* trigonal ordered Hg$_{0.5}$Zn$_{0.5}$Se (space group P3m1, no. 156), +0.8% biaxial strain in the (10-10) plane: HSE computed minimum direct energy gap 0.694 eV
* Cd4HgS5 (space group R3m): Stillinger-Weber (force field) Voigt–Reuss–Hill shear modulus 37.59 GPa, VRH Young's modulus 93.95 GPa, c$_{11}$ 115.8 GPa, c$_{12}$ 37.19 GPa, c$_{13}$ 34.14 GPa, c$_{33}$ 120.0 GPa
* tetragonal O$_6$PbSr$_2$Zr (space group P4mm, no. 99): SevenNet-0 (machine-learned potential) atomic volume 15.4 Å³ per atom
* cubic ordered BaZr$_{0.5}$Ti$_{0.5}$O$_3$ (space group Fm$\bar{3}$m, no. 225), +0.5% biaxial strain in the (001) plane: SCAN electron effective mass 0.66 m_e
* α-elemental tin, +0.75% biaxial strain in the (001) plane: PET-OMat-S (machine-learned potential) atomic volume 37.1 Å³ per atom [measured: unstrained Sn (Fd-3m): volume 34.19 Å³/atom (diffraction)]
* WMoB4 (space group R-3m), +0.75% biaxial strain in the (10-10) plane: GGA-PBEsol atomic volume 9.1 Å³ per atom
* trigonal FeNiPt (space group P3m1, no. 156): EAM (force field) (remark: without LO-TO splitting) highest phonon wavenumber at q = 0 (without LO–TO splitting) 275 cm^-1
* wurtzite boron nitride, +2% biaxial strain in the (0001) plane: PET-MAD-S 1.6 (machine-learned potential) atomic volume 6.1 Å³ per atom [measured: unstrained BN (F-43m): volume 5.91 Å³/atom (diffraction)]
* In4TeSe2S (space group P3m1), -3.6% uniaxial strain along [1-100]: SevenNet-l3i5+D3(BJ) (machine-learned potential) atomic volume 30.1 Å³ per atom
* tetragonal As$_2$BiGa$_3$ (space group I$\bar{4}$m2, no. 119): DFT-LDA atomic volume 24.8 Å³ per atom
* rhombohedral ordered CdS$_{0.6}$Se$_{0.4}$ (space group R3m, no. 160), -1% biaxial strain in the (0001) plane: PET-OMAD-S+D3(BJ) (machine-learned potential) atomic volume 25.0 Å³ per atom
* δ′-niobium mononitride (space group P6$_3$/mmc, no. 194), started as NiAs type: PET-OMat-S (machine-learned potential) atomic volume 11.1 Å³ per atom [measured: volume 10.55 Å³/atom (diffraction)]
* cubic Fe$_5$Mo$_3$ (space group Im$\bar{3}$m, no. 229), +3.6% biaxial strain in the (111) plane: GGA-PBE a-axis length 6.031 Å, ρ$_{calc}$ 8.607 g/cm³, average nearest-neighbour interatomic distance 2.505 Å, minimum first-shell distance around Mo 2.505 Å, d$_{max}$ from Mo to its first coordination shell 2.646 Å, out-of-plane strain normal to (111) -2.545 %
* PbTi2SiO6 (space group P4/mmm): GGA-PBE atomic volume 12.0 Å³ per atom
* vacancy-ordered double perovskite cesium hexabromopalladate (space group Fm$\bar{3}$m, no. 225): r²SCAN computed E$_g$ 0.87 eV [measured: band gap 1.6 eV]
* PdSn4 (space group Ccce), -0.5% uniaxial strain along [001]: r²SCAN computed E$_g$ 0.00 eV
* tetragonal K$_3$NbO$_9$Ta$_2$ (space group P4/mmm, no. 123): HSE computed minimum direct energy gap 3.560 eV
* siderite (ferrous carbonate) (space group R$\bar{3}$c, no. 167), +1.6% biaxial strain in the (0001) plane: GGA-PBE net magnetization 0.80 μB per atom
* PbTa2O6 (space group R3): GGA-PBE electron effective mass 1.16 m_e
* rhombohedral ordered AlSe$_{0.5}$S$_{0.5}$ (space group R3m, no. 160): PBE+D3(BJ) lowest zone-center optical phonon frequency (negative if imaginary) 73.61 cm^-1, one-third of the trace of the high-frequency dielectric tensor 6.412
* orthorhombic Co$_2$FeNi (space group Pmm2, no. 25): GGA-PBE formation energy -0.01 eV/atom
* tetragonal CuPtTi$_2$ (space group P4/mmm, no. 123): SevenNet-l3i5 (machine-learned potential) bulk modulus B 154 GPa
* tetragonal ordered Hf$_{0.5}$Ti$_{0.5}$O$_2$ (space group P$\bar{4}$m2, no. 115): GW (G0W0 from LDA) computed minimum direct energy gap 4.043 eV
* tin monotelluride (SnTe), nanosheet: DFT-LDA (remark: doubtful) electron effective mass 0.07 m_e
* MnP-type nickel monosilicide, -1.6% biaxial strain in the (010) plane: DFT-LDA (remark: doubtful) elastic strain energy 3.711 meV per atom
* trigonal BaCd$_2$P$_2$ (space group P$\bar{3}$m1, no. 164): HSE03 computed E$_g$ 1.34 eV [measured: band gap 1.51 eV (extrapolated with Varshni's formula, for 0 K, by photoluminescence)]
* YInTeSe (space group R3m): SevenNet-l3i5 (machine-learned potential) c$_{44}$ 9.24 GPa, Poisson's ratio (Hill) 0.311, longitudinal wave velocity of the polycrystalline aggregate 2.744 km s⁻¹, transverse sound velocity v$_t$ of the polycrystalline aggregate 1.437 km s⁻¹, Θ$_D$ (elastic) 149.7 K
* Zr4WSi5 (space group R-3m): r²SCAN formation energy -0.50 eV/atom
* InGaS2 (space group P-6m2), on the lattice of InGaSe2: PBE+D3(BJ) computed E$_g$ 0.52 eV
* rhombohedral AlCoCu$_2$ (space group R$\bar{3}$m, no. 166): PET-OMat-S (machine-learned potential) (remark: without LO-TO splitting) highest phonon wavenumber at q = 0 (without LO–TO splitting) 319 cm^-1
* tetragonal ordered PbHf$_{0.5}$Ti$_{0.5}$O$_3$ (space group P4mm, no. 99): rev-vdW-DF2 harmonic mean of the directional hole effective masses 0.558 m_e
* arsenic (As), nanosheet, +2% uniaxial strain in its plane, at right angles to a shortest lattice vector: GGA-PBEsol VBM depth below vacuum 4.16 eV